DFT results

- Mg3LaY2Ir3 in Amm2, #38: r²SCAN cell parameter a 4.110 angstrom, b-axis lattice constant 12.60 angstrom, c 7.333 angstrom, mass density 8.448 g/cc, mean distance to the closest neighbouring atom 2.805 angstrom, min. internuclear distance 2.662 angstrom
- SnSb3 in R-3m: r²SCAN cell parameter a 8.603 angstrom, c 11.60 angstrom
- CoPt3Ni4 in P4/mmm, #123: GGA-PBEsol cell parameter a 2.651 angstrom, c 14.00 angstrom
- Co17NiP9 in Cm, #8: r²SCAN (remark: doubtful) cell parameter a 8.856 angstrom, b-axis lattice constant 9.840 angstrom, c 6.651 angstrom
- Pd12In3Sn in P4/mmm: r²SCAN cell parameter a 3.997 angstrom, c 16.02 angstrom
- kesterite-type Cu2ZnGeS4, Pd-for-Zn substitution (PdZn), site fraction 1/5: r²SCAN cell parameter a 5.287 angstrom, c 10.63 angstrom, ⟨d⟩ from the doped site to its 4 NNs 2.383 angstrom, relative variation of the volume per atom 0.255 %
- Sr3HfFe2O9 in P-3m1, #164, Mn-for-Fe substitution (MnFe), site fraction 1/6: r²SCAN cell parameter a 5.541 angstrom, c 6.813 angstrom, ⟨d⟩ from the doped site to its 6 NNs 1.912 angstrom, relative variation of the volume per atom -0.098 %
- ordered Sr0.5Ca0.5Pd2Sn in P-6m2, #187, Ba-for-Ca substitution (BaCa), site fraction 1/4: r²SCAN cell parameter a 4.599 angstrom, c 10.20 angstrom, ⟨d⟩ from the doped site to its 14 NNs 3.460 angstrom, relative variation of the volume per atom 4.591 %
- PrPd2Si2 in I4/mmm, #139: GGA-PBEsol (remark: not the ground state; doubtful: the run may have ended in a false, metastable or unconverged electronic or spin state) cell parameter a 4.123 angstrom, c 10.05 angstrom [measured: a = 4.223, c = 9.874 Å (ThCr2Si2-type tetragonal, powder X-ray diffraction)]
- corundum-type V2O3 in R-3c, #167, Zr-for-vanadium substitution (Zr_V), site fraction 1/16: r²SCAN cell parameter a 5.021 angstrom, c 14.04 angstrom, ⟨d⟩ from the doped site to its 6 NNs 2.097 angstrom, relative variation of the volume per atom 2.138 %
- ordered Sn0.5Si2Ge1.5C in Cm, #8, Al-for-Si substitution (AlSi) (next to 2 C), site fraction 1/12: r²SCAN cell parameter a 6.385 angstrom, b-axis lattice constant 18.52 angstrom, c 3.541 angstrom, ⟨d⟩ from the doped site to its 2 NNs 2.129 angstrom, relative variation of the volume per atom 0.668 %
- HfZrN2 in P-6m2, Ta substituting for Hf, 12.5% Ta: r²SCAN cell parameter a 3.153 angstrom, c 5.460 angstrom, ⟨d⟩ from the doped site to its 6 NNs 2.230 angstrom, relative variation of the volume per atom -0.674 %
- ordered Cs0.5Rb0.5CdSb in P4mm, #99: r²SCAN cell parameter a 4.943 angstrom, c 8.853 angstrom
- In3Ga3P5As in Pm, Si substituting for Ga (site 1 of 3), 1 in 6: r²SCAN cell parameter a 7.010 angstrom, b-axis lattice constant 4.047 angstrom, c 9.876 angstrom, ⟨d⟩ from the doped site to its 4 NNs 2.356 angstrom, relative variation of the volume per atom -0.063 %
- Ir2HgO6 in P-31m, #162: r²SCAN cell parameter a 5.285 angstrom, c 4.723 angstrom
- ordered Cd0.25Hg0.25Zn0.5Se in P1, #1, In-for-Zn substitution (InZn) (site 2 of 2), site fraction 1/8: r²SCAN cell parameter a 4.215 angstrom, b-axis lattice constant 7.282 angstrom, c 7.328 angstrom, ⟨d⟩ from the doped site to its 4 NNs 2.723 angstrom, relative variation of the volume per atom 2.627 %
- NaInGe2O6 pyroxene, S-for-O substitution (SO) (2-fold site), site fraction 1/24: HSE cell parameter a 10.38 angstrom, b-axis lattice constant 9.214 angstrom, c 5.725 angstrom, ⟨d⟩ from the doped site to its 2 NNs 2.182 angstrom, relative variation of the volume per atom 2.357 %
- Ti4V2C3N3 in P3m1, #156, O-for-N substitution (O_N) (site 2 of 3), 16.7% O doping: r²SCAN cell parameter a 2.984 angstrom, c 14.70 angstrom, ⟨d⟩ from the doped site to its 6 NNs 2.198 angstrom, relative variation of the volume per atom 0.317 %
- Mg2AlTaN4 in Pmn21, #31: r²SCAN cell parameter a 6.573 angstrom, b-axis lattice constant 5.823 angstrom, c 5.156 angstrom
- ordered Cd0.5Zn0.5S0.375Se0.625 in P3m1, #156, Cl-for-Se substitution (ClSe) (site 2 of 5), site fraction 1/15: r²SCAN cell parameter a 4.085 angstrom, c 27.27 angstrom, ⟨d⟩ from the doped site to its 4 NNs 2.749 angstrom, relative variation of the volume per atom 0.732 %
- La2AlSi in Amm2, #38: r²SCAN cell parameter a 4.137 angstrom, b-axis lattice constant 4.607 angstrom, c 11.61 angstrom
- ordered PtNiGe1.25Si0.75 in Cm, #8, Fe-for-Ni substitution (FeNi) (next to 3 Ge and 3 Si), site fraction 1/8: r²SCAN cell parameter a 10.83 angstrom, b-axis lattice constant 7.097 angstrom, c 5.988 angstrom, ⟨d⟩ from the doped site to its 6 NNs 2.348 angstrom, relative variation of the volume per atom -0.460 %
- ZrSi2 in C2/c, Sr substituting for Zr, 1 in 10: r²SCAN cell parameter a 3.721 angstrom, b-axis lattice constant 15.19 angstrom, c 3.677 angstrom, ⟨d⟩ from the doped site to its 10 NNs 2.937 angstrom, relative variation of the volume per atom 3.403 %
- ordered InP0.75Sb0.25 in P1, #1, Ge-for-Sb substitution (GeSb) (site 1 of 2), site fraction 1/4: r²SCAN cell parameter a 4.208 angstrom, b-axis lattice constant 7.428 angstrom, c 14.70 angstrom, ⟨d⟩ from the doped site to its 4 NNs 2.592 angstrom, relative variation of the volume per atom -1.551 %
- MgHgZn2Se4 in Cm: r²SCAN cell parameter a 15.43 angstrom, b-axis lattice constant 4.133 angstrom, c 7.128 angstrom
- beta-MgMoO4: r²SCAN cell parameter a 10.28 angstrom, b-axis lattice constant 9.258 angstrom, c 7.041 angstrom, ∠(a, c) of the conventional cell 107.3 degrees
- Ti5NbC3N3 in P3m1, #156, O-for-N substitution (ON) (site 3 of 3), site fraction 1/12: r²SCAN cell parameter a 3.044 angstrom, c 15.00 angstrom, ⟨d⟩ from the doped site to its 6 NNs 2.219 angstrom, relative variation of the volume per atom 0.173 %
- delta′-Ti2N, Al-for-Ti substitution (AlTi), 12.5% Al doping: r²SCAN cell parameter a 4.106 angstrom, c 8.775 angstrom, ⟨d⟩ from the doped site to its 3 NNs 2.009 angstrom, relative variation of the volume per atom -1.987 %
- inverse Heusler Fe2CoGe, Li-for-Ge substitution (LiGe), site fraction 1/8: GGA-PBEsol cell parameter a 5.609 angstrom, ⟨d⟩ from the doped site to its 8 NNs 2.432 angstrom, relative variation of the volume per atom -0.968 %
- Y4PdCu2Zn in R-3m, #166: r²SCAN cell parameter a 4.945 angstrom, c 24.25 angstrom, mass density 6.348 g/cc, mean distance to the closest neighbouring atom 2.992 angstrom, min. internuclear distance 2.968 angstrom
- BeGeP2 in Fdd2, #43: HSE cell parameter a 7.310 angstrom, b-axis lattice constant 7.312 angstrom, c 10.37 angstrom, mass density 3.441 g/cc, mean distance to the closest neighbouring atom 2.205 angstrom, average distance between Be and its 4 nearest neighbours 2.166 angstrom
- Na3TeH in P63/mmc, #194, S-for-Te substitution (STe), site fraction 1/6: r²SCAN cell parameter a 6.578 angstrom, c 5.443 angstrom, ⟨d⟩ from the doped site to its 12 NNs 3.242 angstrom, relative variation of the volume per atom -3.279 %